Ti₂PdAu in Pmm2 was studied in PBEsol, where its a equals 2.760 Å, its b equals 4.618 Å, its c-axis length equals 4.901 Å, its D_calc equals 10.61 g/cm³, its average nearest-neighbor distance ⟨dNN⟩ equals 2.757 Å and its d_min(Pd–first shell) equals 2.757 Å. Within PBEsol, In3GaAsSb3 in Pmm2 is found to have an a of 4.459 Å, a b of 4.459 Å, a c-axis length of 12.64 Å, a D_calc of 5.643 g/cm³ and an average nearest-neighbor distance ⟨dNN⟩ of 2.702 Å. Within PBEsol, Ti2TaCo3 in Cm is found to have an a of 11.27 Å, a b of 3.626 Å, a c-axis length of 7.715 Å, a D_calc of 9.557 g/cm³, an average nearest-neighbor distance ⟨dNN⟩ of 2.443 Å and a lattice angle β of the conventional cell of 91.16 deg. Within PBEsol, Ni2GeSi in Pmn21 (+2% biaxial strain in the (001) plane) is found to have an a of 3.439 Å, a b of 5.356 Å, a c-axis length of 5.506 Å, a D_calc of 7.143 g/cm³, an average nearest-neighbor distance ⟨dNN⟩ of 2.309 Å and a d_min(Ge–first shell) of 2.354 Å. Ni3O4 in Fd-3m was studied in PBEsol, where its a equals 8.012 Å, its D_calc equals 6.201 g/cm³ and its average nearest-neighbor distance ⟨dNN⟩ equals 1.891 Å. BaMn₂As₂ in I4/mmm (AFM stacking of FM (001) layers) was studied in PBE, where its a equals 3.897 Å, its c-axis length equals 13.47 Å, its D_calc equals 6.442 g/cm³ and its average nearest-neighbor distance ⟨dNN⟩ equals 2.606 Å. Measurements on BaMn2As2 (tetragonal ThCr2Si2-type, I4/mmm) find a = 4.169, c = 13.473 Å (single crystal, 293 K, single-crystal x-ray diffraction). NaLaSn₂O₆ in Fm3̄m (pressurized to 2.5 GPa) was studied in r²SCAN, where its a equals 8.017 Å, its D_calc equals 6.384 g/cm³, its average nearest-neighbor distance ⟨dNN⟩ equals 2.170 Å, its d_min(Sn–first shell) equals 2.004 Å, its longest Sn bond length in the first coordination shell equals 2.004 Å and its volume change equals -1.370 %. Within PBEsol, ordered In₀.₅Ga₀.₅Se₀.₂₅Te₀.₇₅ in Fmm2 is found to have an a of 6.573 Å, a b of 11.53 Å, a c-axis length of 11.66 Å, a D_calc of 6.243 g/cm³ and an average nearest-neighbor distance ⟨dNN⟩ of 2.734 Å. Fe₇PtPd₆ in P4/mmm was studied in PBEsol, where its a equals 2.677 Å, its c-axis length equals 25.91 Å, its D_calc equals 10.95 g/cm³ and its average nearest-neighbor distance ⟨dNN⟩ equals 2.646 Å. Within PBE, Ge3Si7 in R3m is found to have an a of 3.920 Å, a c-axis length of 47.99 Å, a D_calc of 3.232 g/cm³, an average nearest-neighbor distance ⟨dNN⟩ of 2.387 Å, a d_min(Si–first shell) of 2.364 Å and a longest Si bond length in the first coordination shell of 2.428 Å. Within PBE+D3(BJ), Al8Te2Se5S in Pm (+3% uniaxial strain along [100]) is found to have an a of 6.749 Å, a b of 3.773 Å, a c-axis length of 16.46 Å, a D_calc of 3.558 g/cm³, an average nearest-neighbor distance ⟨dNN⟩ of 2.472 Å and a d_min(Se–first shell) of 2.459 Å. Within PBE, PtSi2C2Sn in Imm2 (+1% uniaxial strain along [100]) is found to have an a of 3.105 Å, a b of 3.221 Å, a c-axis length of 17.35 Å, a D_calc of 7.541 g/cm³, an average nearest-neighbor distance ⟨dNN⟩ of 2.015 Å and a d_min(Pt–first shell) of 2.388 Å.